{"formula": "SnHfSr2O6", "sg": "Fm-3m", "xc": "hybrid DFT (HSE06)", "theoretical band gap [eV]": 5.45}
{"formula": "4H-SnS2", "sg": "P6_3mc", "xc": "HSE06@PBE", "theoretical band gap [eV]": 2.08, "measured": "band gap 2.22 eV (4-layer polytype, optical absorption)"}
{"formula": "Al3PAs2", "sg": "Imm2", "case": "at the lattice parameters of Ga3PAs2", "xc": "DFT-PBE", "theoretical band gap [eV]": 1.51}
{"formula": "GaAl2InS6", "sg": "R3", "case": "+3.6% biaxial strain parallel to (11-20), zero out-of-plane strain", "xc": "HSE06@PBE", "theoretical band gap [eV]": 2.16}
{"formula": "TiVC2", "sg": "R-3m", "xc": "DFT-PBEsol", "theoretical band gap [eV]": 0.00}
{"formula": "tetragonal CuBa2Tl2O6", "case": "+3% biaxial strain parallel to (100), zero out-of-plane strain", "xc": "DFT (LDA)", "theoretical band gap [eV]": 0.00}
{"formula": "Sc4ZnCdO8", "sg": "F-43m", "case": "at 20 GPa", "xc": "PBEsol0", "theoretical band gap [eV]": 5.79}
{"formula": "TiMgGeO5", "sg": "Amm2", "xc": "r²SCAN+rVV10", "theoretical band gap [eV]": 3.21}
{"formula": "ZrTiS2Se2", "sg": "Pm", "case": "+1.2% biaxial strain in the (100) plane", "xc": "PBE+D3(BJ)", "theoretical band gap [eV]": 0.00}
{"formula": "antifluorite Na2S", "sg": "Fm-3m", "case": "+0.8% biaxial strain in the (001) plane", "xc": "RPBE", "theoretical band gap [eV]": 2.46}
{"formula": "ScWSiGe", "sg": "Pmc21", "xc": "DFT-PBE", "theoretical band gap [eV]": 0.00}
{"formula": "AlAgO2", "sg": "R3m", "case": "at 4.5 GPa", "xc": "GW (G₀W₀@PBE)", "theoretical band gap [eV]": 2.25, "measured": "AlAgO2 (Pna21) at ambient pressure: band gap 2.95 eV (powder)"}
{"formula": "GaInP2", "sg": "P3m1", "xc": "GW (G₀W₀@PBE)", "theoretical band gap [eV]": 1.28, "measured": "GaInP2 (alloy, F-43m): band gap 1.9 eV (295 K)"}
{"formula": "RbGeI3", "sg": "Pm-3m", "xc": "TPSS", "theoretical band gap [eV]": 0.61}
{"formula": "WTaZrC3", "sg": "P-3m1", "case": "ordering with P-3m1 symmetry, 0% of pairs unlike", "xc": "DFT-PBEsol", "theoretical band gap [eV]": 0.00}
{"formula": "Zn2SSe", "sg": "P3m1", "xc": "hybrid DFT (HSE06)", "theoretical band gap [eV]": 2.71}
{"formula": "α-cristobalite SiO2", "sg": "P41212", "xc": "PW91", "theoretical band gap [eV]": 5.59, "measured": "SiO2 (amorphous, fused silica): band gap 8.9 eV"}
{"formula": "VTaO5", "sg": "Pm", "case": "at 10 GPa", "xc": "GW (G₀W₀@PBE)", "theoretical band gap [eV]": 2.24}
{"formula": "W2SSe3", "sg": "P3m1", "case": "-1.2% biaxial strain parallel to (0001)", "xc": "HSE06@PBE", "theoretical band gap [eV]": 1.38}
{"formula": "NbAu3S2Te2", "sg": "Cmm2", "xc": "DFT-PBE", "theoretical band gap [eV]": 0.00}
{"formula": "BiSbSeTe2", "sg": "R3m", "xc": "GW (G₀W₀@PBE)", "remark": "doubtful: the gap is so narrow that the bands may be crossed or inverted", "theoretical band gap [eV]": 0.12}
{"formula": "MnCd4Te5", "sg": "Imm2", "xc": "LDA+U", "theoretical band gap [eV]": 0.51, "measured": "MnCd4Te5 (alloy, F-43m): band gap 1.72 eV (UV-visible-NIR absorption edge)"}
{"formula": "K2CdZnAs2", "sg": "P-6m2", "xc": "DFT (LDA)", "theoretical band gap [eV]": 0.00}
{"formula": "Si3C2Ge", "sg": "Cm", "case": "+0.75% biaxial strain parallel to (001)", "xc": "DFT (r2SCAN)", "theoretical band gap [eV]": 0.00}